Computed values

With r²SCAN, we obtain for Ti3WO8 (space group P2) a DOS near E_F (about ±0.4 eV) of 0.411 states/eV per atom, a spin polarization near the Fermi level of 70.07 %, a highest spin magnetic moment among all atomic sites of 0.970 μB and an excess enthalpy over a mechanical mixture of Pbcn WO2 and Pbcn TiO2 of 43.05 meV atom⁻¹. Calculations on substitutional Bi on the Pt site (site 2 of 2) in ZrTa2Pt2Se10 (space group P3m1) (1 in 6) with HSE06+D3(BJ) yield a DOS near E_F (about ±0.4 eV) of 0.277 states/eV per atom. Calculations on the (10-10) Hf6PtP2 surface (space group P-62m) (12.7 Å film) with PBEsol yield a computed band gap of 0.00 eV. With PBEsol+DMFT, we obtain for the (10-10) surface of WCo (space group R-3m) (3.9 Å film) a highest long-lived on-site d-electron moment in the paramagnetic (PM) phase of 0.786 μB, a max. d-shell μ_inst of 1.623 μB and a quasiparticle mass enhancement of 1.776. With r²SCAN, we obtain for the (110) L21 MnRh2Al surface (8.4 Å film) a nearest-neighbor distance averaged over all atoms of 2.557 Å, a geometric slab thickness excluding atomic radii of 6.546 Å and a minimum atomic pair distance r_min of 2.524 Å. With r2SCAN+D3(BJ), we obtain for a sheet of YHBrI (space group P63mc) (4 layers) (remark: doubtful) an electron affinity of 2.56 eV. When bulk EuIr2Si2 (I4/mmm) is measured, the band gap is 0 eV (a metal, no gap). With HSE06, we obtain for the (100) surface of EuIr2Si2 (space group I4/mmm) (6.1 Å film) a computed band gap of 0.00 eV. With PET-MAD-S 1.6 (machine-learned potential), we obtain for the (110) surface of Ti4AgAl5 (space group P4/mmm) (4.0 Å film) a γ_surf of 1.63 J/m2. With HISS+SOC, we obtain for the (010) Ag2HgGeS3Se surface (space group Cm) (15.9 Å film) a computed direct gap E_g,dir of 2.107 eV. Calculations on a neutral native Zn interstitial in KZnB3O6 (space group P-1) (44-atom cell) with r2SCAN0 yield a computed width of the largest electronic gap close to E_F of 4.470 eV and a computed ε(lowest unoccupied) − ε(highest occupied) of 4.470 eV. Calculations on a sheet of ZrSnS4 (space group C2/m) (2 layers) with r2SCAN+D3(BJ) yield a nearest-neighbor distance averaged over all atoms of 2.543 Å, an out-of-plane distance between the outermost atoms of 8.966 Å and an avg. interlayer spacing of 5.935 Å. Calculations on the (110) TiMnIrZn surface (space group F-43m) (4.2 Å film) with LDA (remark: doubtful) yield a magnetic moment per atom of 0.73 μ_B/atom. Calculations on Ta5Nb3Co (space group Imm2) with r²SCAN yield a ρ_calc of 13.40 g/cm^3, a nearest-neighbor distance averaged over all atoms of 2.767 Å, a cell parameter a of 3.310 Å, a unit-cell edge length b of 9.657 Å, a lattice constant c of 9.635 Å and an average distance between Ta and its 14 nearest neighbours of 3.007 Å. Calculations on Ge substituting for Al (site 1 of 4) in Mg3LaAl8 (space group P3m1) (12.5% Ge) with r2SCAN+SOC yield a DOS near E_F (about ±0.4 eV) of 0.414 states/eV per atom. When CdS0.6Te0.4 (alloy) is measured, the optical gap is 1.54 eV (film, direct allowed transition, Tauc plot). With r²SCAN, we obtain for the (100) ordered CdS0.6Te0.4 surface (space group Imm2) (4.3 Å film) a computed band gap of 2.49 eV. With r²SCAN, we obtain for β-molybdenum diboride (space group R-3m) a DOS near E_F (about ±0.4 eV) of 0.281 states/eV per atom. Calculations on Ca2Cu2Sn (space group C2/c) with PET-OMAD-S (machine-learned potential) yield a formation enthalpy of -0.37 eV atom⁻¹. Calculations on the (10-10) HfMoAs surface (space group P-62m) (6.1 Å film) with r²SCAN yield a work function of 4.05 eV. With HSE06, we obtain for a neutral missing Te atom (next to 3 Hf) in a sheet of Hf2TiTe6 (27-atom cell) a DOS near E_F (about ±0.4 eV) of 0.381 states/eV per atom. With PBEsol, we obtain for a neutral H interstitial in CaPt3B (space group P-6m2) (30-atom cell, from the pure elements) an energy of formation of 0.36 eV. With PBEsol, we obtain for CaPtAl4 (space group P21/m) a DOS near E_F (about ±0.4 eV) of 0.319 states/eV per atom. Calculations on the (110) surface of SrAsH (space group P21/m) (6.3 Å film) with r2SCAN+D3(BJ)+SOC yield an ionization energy of 3.84 eV. Calculations on Mg15Co (space group P-6m2) with PBEsol+DMFT yield a highest long-lived on-site d-electron moment in the paramagnetic (PM) phase of 0.479 μB and a max. d-shell μ_inst of 1.319 μB. Calculations on a thin film exposing the (10-10) face of CrIr5 (about 12 Å thick ({11-20} on the underlying hexagonal axes), with Co for the outermost Ir) with r²SCAN yield a spin polarization near the Fermi level of -2.57 % and a highest spin magnetic moment among all atomic sites of 2.625 μB.